## cubic cuprous nitride (#221)
optB88-vdW results
V/N: 14 Å^3/atom
experiment: volume 13.87 Å³/atom (diffraction)

## monoclinic Li2In2GeS6 (#9), structure from r2SCAN relaxation
HSE06 results
computed energy band gap: 3.1 eV
experiment: optical gap 3.45 eV (at an unstated temperature)

## tetragonal URu2Si2 (#139)
r2SCAN results
remark: the same as without the splitting, since it is a metal in r²SCAN
maximum phonon frequency at Γ with the non-analytical term correction: 416 1/cm

## hexagonal barium manganese trioxide (#186)
r2SCAN0 results
computed direct band gap: 5.09 eV

## kagome Fe3Sn2 (#166)
BEEF-vdW results
vL: 4.48 km s⁻¹
transverse sound velocity vt: 2.60 km s⁻¹
Debye temperature: 336 K

## MnB4 (P21/c)
optB86b-vdW results
bulk modulus K: 274 GPa
experiment: bulk modulus 254 GPa (monoclinic, Peierls-distorted, synchrotron powder X-ray diffraction in diamond anvil cell)

## C1b MnNiSb
HSEsol results
computed energy band gap: 0.0 eV
experiment: band gap 0 eV (C1_b half-Heusler, metallic, no gap)

## B2 ScRu (Pm-3m)
optB88-vdW results
a: 3.198 Å
experiment: a = 3.203 Å (experimental lattice constant quoted from earlier work)